Relaxed structures from a DFT study of rutile GeO2 (P42/mnm) with Cl on 1.04% of the O sites (7.5×10²⁰ cm⁻³); periodic array of neutral dopants, at the undoped r2SCAN lattice

They can include metastable forms, forms that only their symmetry keeps from distorting, and reference structures, such as a clean host or a free molecule. Many lattices were held, and may come from another functional.

A doped cell (1 Cl, 48 Ge and 95 O atoms), relaxed in r2SCAN on the undoped crystal's lattice:
144
Lattice="8.8233 0 8.6103 0 8.8233 8.6103 0 -8.8233 8.6103" pbc="T T T"
O 1.376 1.376 2.881
O 0.858 -0.85 4.303
O 3.552 0.86 4.315
O 0.86 3.552 4.315
Ge 2.189 2.189 4.364
Ge 0.003 -4.404 5.733
O 1.348 -3.054 5.727
O 3.064 -1.344 5.735
Ge 4.411 0.002 5.741
Ge 0.002 4.411 5.741
O 1.343 1.343 5.769
O 0.917 -5.231 7.153
O 3.549 -3.565 7.154
Ge 2.208 -2.204 7.168
O 0.86 -0.859 7.178
O 5.261 -0.878 7.17
O 3.555 0.854 7.18
Ge 2.211 2.211 7.191
O 0.854 3.555 7.18
Cl 1.285 -7.538 8.61
O 3.094 -5.73 8.61
Ge 0.017 -4.395 8.61
Ge 4.42 -4.403 8.61
O 1.358 -3.06 8.61
O 5.721 -3.102 8.61
O 7.345 -1.478 8.61
O 3.069 -1.359 8.61
Ge 8.57 -0.253 8.61
Ge 0.002 0.002 8.61
Ge 4.402 -0.01 8.61
O 5.755 1.343 8.61
O 1.351 1.351 8.61
O 3.071 3.071 8.61
O 1.343 5.755 8.61
O 0.86 -0.859 10.043
O 7.897 0.779 10.044
O 3.555 0.854 10.041
Ge 2.211 2.211 10.029
Ge 6.611 2.202 10.044
O 0.854 3.555 10.041
O 5.282 3.562 10.037
O 3.562 5.282 10.037
Ge 2.202 6.611 10.044
O 0.779 7.897 10.044
O 0.917 -5.231 10.068
O 3.549 -3.565 10.066
Ge 6.555 -2.268 10.087
Ge 2.208 -2.204 10.052
O 5.261 -0.878 10.05
Ge 2.354 -6.469 10.192
Ge 0.003 -4.404 11.488
Ge 4.442 -4.382 11.514
O 1.348 -3.054 11.493
O 5.751 -3.072 11.519
O 7.456 -1.367 11.487
O 3.064 -1.344 11.486
Ge 4.411 0.002 11.479
Ge 8.818 -0.005 11.485
O 1.343 1.343 11.451
O 5.752 1.354 11.48
O 7.504 3.041 11.464
O 3.066 3.066 11.457
Ge 0.002 4.411 11.479
Ge 4.418 4.418 11.467
O 1.354 5.752 11.48
O 5.769 5.769 11.467
O 3.041 7.504 11.464
O 3.116 -5.707 11.601
Ge 6.625 -6.615 12.923
O 5.296 -5.252 12.941
O 7.962 -3.557 12.919
O 3.572 -3.528 12.941
Ge 2.209 -2.199 12.924
Ge 6.631 -2.193 12.94
O 0.858 -0.85 12.918
O 5.266 -0.861 12.919
O 3.552 0.86 12.906
O 7.973 0.858 12.913
Ge 2.189 2.189 12.857
Ge 6.625 2.209 12.907
O 0.86 3.552 12.906
O 5.296 3.572 12.889
O 3.572 5.296 12.889
O 7.962 5.266 12.912
Ge 2.209 6.625 12.907
O 5.266 7.962 12.912
O 3.116 3.116 14.23
Ge 4.419 0.003 14.343
O 5.769 1.348 14.338
O 1.376 1.376 14.34
O 7.479 3.064 14.345
Ge 4.442 4.442 14.317
O 5.751 5.751 14.312
O 5.752 -7.47 14.351
O 3.066 -5.757 14.374
O 7.504 -5.782 14.367
Ge 4.418 -4.405 14.364
O 1.354 -3.071 14.351
O 5.769 -3.055 14.364
O 3.041 -1.32 14.367
O 7.482 -1.342 14.363
Ge 8.822 -0.001 14.357
Ge 2.354 2.354 15.639
Ge 6.555 6.555 15.743
O 7.897 -8.044 15.786
Ge 6.611 -6.621 15.787
O 5.282 -5.262 15.794
O 7.972 -3.56 15.788
O 3.562 -3.541 15.794
Ge 2.202 -2.212 15.787
Ge 6.62 -2.203 15.793
O 0.779 -0.926 15.786
O 5.263 -0.851 15.788
O 3.593 0.917 15.763
O 7.965 0.86 15.788
Ge 6.619 2.208 15.778
O 5.259 3.549 15.765
O 7.946 5.261 15.781
O 7.52 -5.79 17.221
Ge 4.419 -4.405 17.221
O 5.764 -3.059 17.221
O 3.034 -1.303 17.221
O 7.477 -1.346 17.221
Ge 4.428 0.017 17.221
O 5.763 1.358 17.221
O 7.464 3.069 17.221
Ge 8.813 4.402 17.221
Ge 6.62 -2.203 18.648
O 7.972 -3.56 18.653
O 5.263 -0.851 18.653
O 3.593 0.917 18.678
O 7.965 0.86 18.653
Ge 6.619 2.208 18.663
O 5.259 3.549 18.676
O 7.946 5.261 18.66
O 7.482 -1.342 20.078
Ge 4.419 0.003 20.098
Ge 8.822 -0.001 20.084
O 5.769 1.348 20.103
O 7.479 3.064 20.096
Ge 6.631 -2.193 21.501
O 7.973 0.858 21.528
O 7.456 -1.367 22.954
Ge 8.818 -0.005 22.956
